Simulation summary

Within rev-vdW-DF2, chalcopyrite CdGeAs2 in I-42d is found to have a computed band gap of 0.00 eV. In experiments on it, the band gap is 0.57 eV.
β-Ag₈SnSe₆ was studied in r²SCAN (remark: it relaxed far from the starting structure), where its computed band gap equals 0.36 eV. Measurements on it find an optical gap of 0.83 eV (β', 295 K, absorption edge).
Within r²SCAN, galena (PbS) in Fm-3m is found to have a computed band gap of 0.69 eV. Experiment gives PbS (Fm-3m) a band gap of 0.42 eV (NaCl type).
Within GGA-PBE, europium(II,III) sulfide (Eu₃S₄) in I4̄3d is found to have a computed band gap of 0.00 eV. In the lab, it shows an optical gap of 1.7 eV (Th3P4 type, optical absorption edge).
antifluorite potassium telluride was studied in HSE, where its computed band gap equals 2.92 eV.
Within r²SCANh, tetragonal neodymium vanadate (with r2SCAN cell and atomic positions) (remark: 4f levels left out) is found to have a computed band gap of 4.24 eV. As measured, NdVO4 (I41/amd) has an optical gap of 3.72 eV (zircon, single crystal, 298 K, direct, from Urbach-edge fit, optical absorption).
Within r²SCAN, TlBiS2 in R-3m is found to have a computed band gap of 0.72 eV. In the lab, it shows a band gap of 0.4 eV.
RbBa₂P₅O₁₅ in Pc (with r2SCAN cell and atomic positions) was studied in G0W0@r²SCAN, where its computed band gap equals 8.77 eV.
cadmium silicon phosphide chalcopyrite (with r2SCAN cell and atomic positions) was studied in CAM-B3LYP, where its computed band gap equals 4.67 eV. Measurements on it find a band gap of 2.2 eV (chalcopyrite, 0 K).
Within QSGW with the vertex, LiNbO3-type lithium tantalate (with r2SCAN cell and atomic positions) is found to have a computed band gap of 6.62 eV. In experiments on it, the band gap is 4.7 eV.
beryl (Be₃Al₂Si₆O₁₈) was studied in AM05, where its computed band gap equals 5.54 eV. In the lab, Be3Al2Si6O18 (P6/mcc) shows a band gap of 8.9 eV (single crystal, 300 K, estimate from VUV reflection and luminescence excitation spectra).
ilmenite-type sodium bismuthate(V) was studied in r²SCAN+rVV10, corrected for spin-orbit coupling, where its computed band gap equals 1.75 eV. Experiment gives it a band gap of 2.62 eV.
manganese(II) orthosilicate (Mn₂SiO₄) in Pnma was studied in BLYP, where its computed band gap equals 1.36 eV.
Within HSE06, corrected for spin-orbit coupling, sillenite bismuth silicon oxide is found to have a computed band gap of 3.29 eV. In the lab, Bi12SiO20 (I23) shows a band gap of 3.25 eV (298 K).
uraninite (uranium(IV) oxide) was studied in B3LYP, where its computed band gap equals 2.65 eV. Experimentally, it has a band gap of 2.0 eV (fluorite).
Within PBE0, BaTe₄O₉ in C2/c is found to have a computed band gap of 5.11 eV.